DFT results

[SevenNet-l3i5+D3(BJ) (machine-learned potential)] Au2K2GeSe4 in #70: formation energy = -0.60 eV/atom
[CHGNet 0.3.0+D3(BJ) (machine-learned potential)] P2O3 (phosphorus trioxide) in #227: volume = 17.8 Å³/atom [experiment: P2O3 (P21/m): volume 16.60 Å³/atom (diffraction)]
[GW (G0W0@PBEsol)] SnGeO2 in #99: calculated smallest direct gap = 2.707 eV
[MACE-MPA-0 (machine-learned potential)] RuTiP in #189: formation energy = -1.03 eV/atom
[PBE+D3(BJ)] MoWO2S2 in #187, external pressure of 6 GPa: density of states within about 0.2 eV of the Fermi level = 0.111 states/eV per atom
[MACE-MPA-0 (machine-learned potential)] SnNbC2 in #115: volume = 15.6 Å³/atom
[r²SCAN+rVV10] GaAuO2 in #99: calculated band gap = 0.00 eV
[DFT (PBEsol)] AgFe2LiO6 in #155: formation energy = -1.00 eV/atom